LaScMn₂O₆ (lanthanum scandium manganese oxide) [P3̄m1, #164] by MACE-MPA-0 (machine-learned potential) => stiffness matrix element C44 82.23 GPa
WCu5 [P6322], at 12 GPa by PET-MAD-S 1.6 (machine-learned potential) => volume 11.6 Å3/atom
CuInSe2 [I41/amd] by PET-OMAD-S (machine-learned potential) => volume 19.9 Å3/atom [experimental value: CuInSe2 (I-42d): volume = 24.29 Å³/atom (diffraction)]
RuCo2 [P-3m1], on the lattice of FeCo2 by DFT-PBE => magnetization M 0.77 μ_B/atom
InGaAl₂Sb₄ (indium gallium aluminum antimonide) [P3m1, #156], -3% biaxial strain in the (0001) plane, other dimensions held by DFT-HSE06 => calculated bandgap 0.82 eV
CdZnS₂ (cadmium zinc sulfide) [P3m1, #156], +2.4% biaxial strain in the (10-10) plane by revPBE => volume 24.6 Å3/atom
cubic LaTiO₃, +2.4% biaxial strain in the (001) plane, other dimensions held by PET-MAD-S 1.6 (machine-learned potential) => E_strain 16.63 meV per atom, average in-plane stress (tensile positive) 8.722 GPa
CoNiSi₄ (cobalt nickel silicide) [R3̄m, #166], +1% uniaxial strain along [1-100] by DFT-r2SCAN => D(E) averaged from about 0.4 eV below to about 0.4 eV above E_F 0.178 states/eV per atom
Ti₂P₄Te [P6̄m2, #187] by PET-MAD-S 1.6 (machine-learned potential) => lowest optical phonon frequency at Γ (imaginary shown as negative) -212.5 cm⁻¹
HfWTe₈ (hafnium tungsten telluride) [P422, #89] by revPBE => D(E) averaged from about 0.2 eV below to about 0.2 eV above E_F 0.273 states/eV per atom
Cr2PAs [P-6m2] by DFT (LDA) => D(E) averaged from about 0.2 eV below to about 0.2 eV above E_F 0.670 states/eV per atom, ⟨v_F⟩ 3.366 10⁵ m/s, spin polarisation near the Fermi level 25.98 %, maximum local spin moment 2.479 Bohr magnetons
GaAl2N3 [C222] by DFT-PBEsol => calculated bandgap 3.20 eV [experimental value: GaAl2N3 (alloy, P63mc): band gap = 4.87 eV (film, optical transmittance and reflectance)]